We ran HSE06 on AgCuGa2Se2Te2 in C2 and found that its average volume per atom is 26 Å3/atom.

When ScNaSSe in R3m is calculated with r2SCAN, the average volume per atom is 24 Å3/atom.

When RbK2TlBr4 in P2/m (+3.6% biaxial strain in the (001) plane) is calculated with MACE-MPA-0 (machine-learned potential), the average volume per atom is 40 Å3/atom.

We ran PET-OMAD-S (machine-learned potential) on Sr2PdPtPb6 in Amm2 and found that its average volume per atom is 29 Å3/atom.

We ran GAM on NiCuGaAl in F-43m and found that its average volume per atom is 13 Å3/atom.

We ran r2SCAN+D3(BJ)-ATM on CsB2NbO6 in R-3m and found that its average volume per atom is 14 Å3/atom. Measurements on CsB2NbO6 (Pmn21) find a volume of 14.58 Å³/atom (diffraction).

When GeNb2SiSb2 in P-4m2 is calculated with HSE06, the average volume per atom is 18 Å3/atom.

We ran r2SCAN on TaPt in P4/nmm and found that its average volume per atom is 17 Å3/atom.

We ran PBEsol on In4GaP4Sb in Imm2 and found that its average volume per atom is 26 Å3/atom.

We ran r2SCAN+rVV10+SOC on Cd3Mg2SSe4 in R3m and found that its average volume per atom is 27 Å3/atom.

When Sr2PtPd3 in R-3m (+0.8% biaxial strain in the (10-10) plane) is calculated with PET-MAD-S 1.6 (machine-learned potential), the average volume per atom is 20 Å3/atom.

When wurtzite gallium phosphide (at 2 GPa) is calculated with SevenNet-0 (machine-learned potential), the average volume per atom is 20 Å3/atom. Measurements on GaP (F-43m) at ambient pressure find a volume of 20.24 Å³/atom (diffraction).